Calculations on ordered In0.5Ga0.5P [P3m1] with DFT-r2SCAN yield a calculated band gap of 1.1 eV. In the lab, In0.5Ga0.5P (alloy, F-43m) shows a band gap of 1.9 eV (295 K).
Calculations on ordered Ga0.75Al0.25P0.25As0.75 [Cm] with GW (G0W0@PBE) yield a calculated band gap of 1.8 eV.
With LAK, we obtain for GaLiO2 [P4/mmm] (+1.6% uniaxial strain along [001]) a calculated band gap of 1.6 eV. As measured, unstrained GaLiO2 (orthorhombic, Pna21) has a band gap of 5.6 eV.
Calculations on PbGePAs [R3m] (at 8 GPa) with PBE0 (remark: doubtful: the run may have ended in a false, metastable or unconverged electronic or spin state) yield a calculated band gap of 0.0 eV.
With DFT (LDA), we obtain for Sn3Ag5Au4 [P3m1] (+2.4% biaxial strain in the (0001) plane) a calculated band gap of 0.0 eV.
With DFT-PBE, we obtain for ordered W0.5Mo0.5C [P63/mmc] (-1.5% biaxial strain in the (0001) plane) a calculated band gap of 0.0 eV. In the lab, unstrained W0.5Mo0.5C (hexagonal, P-6m2) shows a band gap of 0 eV (a metal, no gap).
With DFT-PBEsol, we obtain for Sn2GeSeTe2 [P3m1] a calculated band gap of 0.2 eV.
Calculations on Nb2TaHfN4 [P2/m] with DFT-PBE yield a calculated band gap of 0.0 eV.
With r2SCAN+rVV10, we obtain for ordered Zn0.5Cd0.5Se [P4mm] a calculated band gap of 0.0 eV. In the lab, Zn0.5Cd0.5Se (alloy, F-43m) shows a band gap of 2.1 eV (experimental value quoted from Adachi's 2009 compilation).
With DFT-PBE, we obtain for InGa2AlO6 [R3] (-1.5% uniaxial strain along [1-100]) a calculated band gap of 2.4 eV.
Calculations on YSc4N5 [R-3m] with DFT-PBEsol yield a calculated band gap of 0.0 eV.
With PBE0@PBE, we obtain for ordered In0.5Al0.5P [P-4m2] (+0.5% uniaxial strain along [001]) a calculated band gap of 2.9 eV. Experiment gives In0.5Al0.5P (alloy, F-43m) a smallest direct gap of 2.69 eV (film, 5 K).
Calculations on PtNiGeSi [Pm] with DFT-PBEsol yield a calculated band gap of 0.0 eV.
With DFT-PBE, we obtain for cubic CsPbF3 [Pm-3m] a calculated band gap of 2.9 eV.
Calculations on InGa3P2As2 [Pmm2] (+1% biaxial strain in the (001) plane) with GW (G0W0@PBEsol) yield a calculated band gap of 1.2 eV.
With DFT-PBEsol, we obtain for TiGeO4 [F-43m] a calculated band gap of 4.4 eV.
Calculations on a nanosheet of Bi2Te3 with PBEsol+D3 yield a calculated band gap of 1.1 eV.
With DFT-PBEsol, we obtain for KO3Cl [Pnma] a calculated band gap of 5.5 eV. Experiment gives KO3Cl (P21/m) a band gap of 8.0 eV (reflection and photoemission yield spectra).
With HSE06@PBE, we obtain for HfSiO4 [Ima2] (+1% uniaxial strain along [100]) a calculated band gap of 6.2 eV. When unstrained HfSiO4 (amorphous) is measured, the band gap is 6.0 eV.
With DFT-HSE06, we obtain for CuLi3F6 [R-3] a calculated band gap of 3.6 eV.
Calculations on NbV3C4 [Cmmm] with DFT (LDA) yield a calculated band gap of 0.0 eV.
Calculations on MoW2Si6 [C2/m] (+1.5% uniaxial strain along [100]) with rev-vdW-DF2 yield a calculated band gap of 0.0 eV.
With DFT-HSE06, we obtain for GeHf2O6 [C222] (+2% biaxial strain in the (100) plane, other dimensions held) a calculated band gap of 5.7 eV.
Calculations on kieserite-type MgH2SeO5 [C2/c] with PW91 yield a calculated band gap of 3.8 eV.